First-principles data

DFT (r2SCAN) run on S₂Zr [P2₁/m] (remark: without LO-TO splitting) finished: top optical phonon = 351 cm⁻¹ [experiment: S2Zr (P-3m1): highest zone-centre phonon = 335 cm⁻¹ (Raman at room temperature)]
r2SCAN+rVV10 run on GePdS₃ [C2/m] (remark: without LO-TO splitting) finished: top optical phonon = 429 cm⁻¹
r2SCAN+U run on H₆LiMn₃O₂₄Se₈ [R-3] (remark: without LO-TO splitting) finished: top optical phonon = 3051 cm⁻¹
DFT (r2SCAN) run on BClCuH₄O₄ [P4/n] (remark: without LO-TO splitting) finished: top optical phonon = 3567 cm⁻¹
r2SCAN+rVV10 run on Ba2InSbTe5 [Pnma] (remark: without LO-TO splitting) finished: top optical phonon = 189 cm⁻¹
r2SCAN+U run on UNCl [P4/nmm] (remark: without LO-TO splitting) finished: top optical phonon = 569 cm⁻¹
r2SCAN+rVV10 run on Bi2Ge2Se5 [P-3m1] (remark: has imaginary modes; without LO-TO splitting) finished: top optical phonon = 190 cm⁻¹
DFT (r2SCAN) run on L12 Pd₃Sc (remark: without LO-TO splitting) finished: top optical phonon = 204 cm⁻¹